Computed values

Compound	System	Method	Remark	Result	measured
Cr1 Ge2 Te6 W1	two-dimensional crystal, biaxial in-plane strain ε = +1.2%	DFT (PBEsol)	-	largest spin moment on one atom 2.815 μB; mean in-plane stress, positive in tension 0.290 N/m	-
α-quartz-type iron phosphate	-	hybrid DFT (HSE06)	not the ground state	largest spin moment on one atom 4.207 μB	FePO4 (Pnma): ordered moment 4.15 μB (for Fe, at 2 K, by neutron diffraction, on a powder)